Simulation summary

DFT-r2SCAN gives CuCo2S4 (copper cobalt sulfide) in Fd-3m a volume of 15.0 Å³/atom. In the lab, CuCo2S4 (Fd-3m) shows a volume of 15.14 Å³/atom (diffraction).
DFT-r2SCAN predicts that AlB2-type titanium diboride has a volume of 8.5 Å³/atom. Experimentally, it has a volume of 8.55 Å³/atom (diffraction).
SevenNet-l3i5+D3(BJ) (machine-learned potential) predicts that chalcopyrite cadmium silicon arsenide has a volume of 23.8 Å³/atom.
MEAM (force field) gives Fe (iron) in I4/mmm (-3% biaxial strain in the (100) plane) a volume of 11.3 Å³/atom. Measurements on unstrained Fe (Im-3m) find a volume of 11.84 Å³/atom (diffraction).
PBE+D3(BJ) gives GeSe6Sn2 in C2/m (-1.2% biaxial strain in the (001) plane) a volume of 24.2 Å³/atom.
PET-OMat-S+D3(BJ) (machine-learned potential) gives BeBr2 (beryllium bromide) in Ibam a volume of 26.3 Å³/atom. When it is measured, the volume is 26.77 Å³/atom (diffraction).
DFT-PBE predicts that ordered Sn0.25Si0.25Ge0.5 in Cm (-1% uniaxial strain along [100]) has a volume of 25.7 Å³/atom.
PET-MAD-S 1.6+D3(BJ) (machine-learned potential) predicts that vacancy-ordered double perovskite cesium tellurium chloride (+1% biaxial strain in the (001) plane) has a volume of 31.6 Å³/atom. Measurements on unstrained Cs2TeCl6 (Fm-3m) find a volume of 31.69 Å³/atom (diffraction).
SevenNet-0 (machine-learned potential) gives GeN4Si2 in Pm (at 5 GPa) a volume of 11.0 Å³/atom.
PET-OMat-S+D3(BJ) (machine-learned potential) gives ordered GaSe0.25S0.75 in P3m1 a volume of 22.2 Å³/atom.
PBE+D3(BJ) gives ordered MoS1.5Te0.5 in P3m1 a volume of 18.7 Å³/atom.
PBE+D3(BJ) gives HfSSe in P3m1 a volume of 22.9 Å³/atom.